DFT results

CsKAg2ZrS4 [P2], +1.2% biaxial strain in the (010) plane
functional: r2SCAN+D3(BJ)-ATM
volume: 28.2 Å³/atom

BeCl2 [I-42d]
functional: DFT (r2SCAN)
volume: 20.7 Å³/atom
experiment: BeCl2 (Ibam): volume 22.58 Å³/atom (diffraction)

Ag2HgGeTe4 [No. 121]
functional: rev-vdW-DF2
volume: 33.7 Å³/atom

Zr4Nb4Al3Ga [Amm2]
functional: DFT (r2SCAN)
volume: 19.3 Å³/atom

TiO3 [P63/mmc]
functional: MACE-MPA-0 (machine-learned potential)
volume: 13.9 Å³/atom

α-PbBiVO5, under 7.5 GPa
functional: DFT (PBEsol)
volume: 13.5 Å³/atom

Cu2InO4 [No. 88]
functional: DFT (PBEsol)
remark: doubtful
volume: 10.3 Å³/atom

InAl4PSb4 [I-4]
functional: PET-MAD-S 1.6 (machine-learned potential)
volume: 28.3 Å³/atom

MgPbSSe [No. 187]
functional: rVV10
volume: 24.0 Å³/atom

Ba2Zn3Si [No. 187]
functional: optPBE-vdW
volume: 28.4 Å³/atom

MoCuZn2 [No. 123]
functional: DFT-LDA
volume: 12.8 Å³/atom

CrB-type VB [Cmcm], -1.2% biaxial strain in the (100) plane
functional: optB88-vdW
volume: 9.0 Å³/atom
experiment: unstrained VB (Cmcm): volume 9.43 Å³/atom (diffraction)

MgCd2STe2 [P3m1]
functional: N12
volume: 30.3 Å³/atom

Sn4HgSeTe4 [R3m]
functional: hybrid DFT (HSE06)
volume: 31.0 Å³/atom

La2Bi2O4SeS [No. 6]
functional: DFT-LDA
volume: 19.7 Å³/atom

MgPb4TeS3Se [No. 8]
functional: DFT (r2SCAN)
volume: 27.2 Å³/atom